Simulation summary

rhombohedral NaRb<sub>2</sub>TlF<sub>6</sub> [R-3], -2.25% biaxial strain parallel to (0001), zero out-of-plane strain by DFT-PBEsol -> calculated band gap 3.82 eV
orthorhombic CaYPtGa [Amm2] by DFT (r2SCAN) -> DOS within ~0.2 eV of E<sub>F</sub> 0.684 states/eV per atom, average Fermi velocity 3.525 10⁵ m/s, polarization-averaged intraband plasma energy 3.329 eV, (ρλ)_avg over directions 19.52 10⁻¹⁶ Ω m²
monoclinic HgIn<sub>2</sub>Te<sub>3</sub>Se [Cm] by RPA@r2SCAN -> ΔH<sub>f</sub> -0.39 eV atom⁻¹
trigonal InSiCN [P3m1] by PBEsol+D3 -> hole effective mass (harmonic mean over directions) 0.530 m_0
trigonal Cd<sub>3</sub>Zn<sub>3</sub>S<sub>2</sub>Te<sub>4</sub> [P3m1], shear strain of +3.38% between the [1-100] and [0001] directions by evGW0@r2SCAN -> calculated band gap 1.10 eV
PbGe8Si3 [P3m1] by GFN1-xTB (tight binding) -> lowest optical-branch frequency at the BZ center (negative for an imaginary mode) 20.10 cm^-1
orthorhombic Ca<sub>3</sub>SiO [Imma] by DFT (LDA) -> volume per atom 19.6 Å³ per atom [observed: Ca3SiO (Pnma): volume = 20.98 Å³/atom (diffraction)]
cubic MgNi<sub>2</sub>Al [Fm-3m] by DFT (r2SCAN) -> compression modulus 137 GPa